Simulation summary

- ordered PbZr₀.₅Hf₀.₅O₃ in R3m, rhombohedral: HSE single-crystal elastic constant C13 79.42 GPa, single-crystal elastic constant C33 196.6 GPa, single-crystal elastic constant C44 54.10 GPa, Poisson's ratio (Hill) 0.293, polycrystalline P-wave velocity 4.975 km/s, transverse wave speed c_T in a polycrystalline solid 2.691 km/s
- ordered Sn₀.₅Ge₀.₅S₀.₅Te₀.₅ in R3m, rhombohedral, +1.6% biaxial strain parallel to (0001): MACE-MPA-0 (machine-learned potential) E_strained − E_unstrained 2.462 meV/atom, ⟨σ_∥⟩ (tension positive) 0.884 GPa
- ordered Mg₀.₂₅Zn₀.₇₅S in P4̄3m, cubic, -1.5% biaxial strain parallel to (001): M06-HF computed E_g 8.47 eV [experiment: Mg0.25Zn0.75S (alloy, P63mc): band gap = 3.95 eV (film, 300 K, optical transmission)]
- Lu2PtO2 in I4/mmm: HSE (remark: doubtful: it includes the strain energy of another functional's geometry) E_f -2.67 eV per atom
- ScZrW₄ in F4̄3m, cubic, -2.25% biaxial strain parallel to (111): r²SCAN unit-cell parameter a 7.553 angstrom, mass density 13.45 g/cm3, average nearest-neighbor distance 2.794 angstrom, min. W–1NN distance 2.627 angstrom, longest W bond length in the first coordination shell 2.714 angstrom, ε_zz (z normal to the (111) plane) 2.004 %
- AgSb₂ in P3̄m1, trigonal, constrained to the CdSb₂ lattice: HSE computed E_g 0.00 eV
- Ba₃Al₂MoO₉ in P3̄m1, trigonal: r2SCAN+D3(BJ)-ATM static ε_r 47.7
- Cd6S5Se in P3m1: PET-MAD-S 1.6 (machine-learned potential) E_f -0.81 eV per atom
- BaGa₂SiSe₆ in P1, triclinic: DFT-LDA volume per atom 24.9 A^3/atom
- CaSiTeO₆ in P6̄c2, hexagonal: mBEEF reciprocal of the direction-averaged inverse hole effective mass 3.106 m_0
- AgPN₂ in I4̄2d, tetragonal: BLYP (remark: without LO-TO splitting) highest phonon wavenumber at q = 0 (without LO–TO splitting) 1008 cm⁻¹
- Y4SbS3 in Cmmm: GGA-PBEsol bulk elastic modulus 90 GPa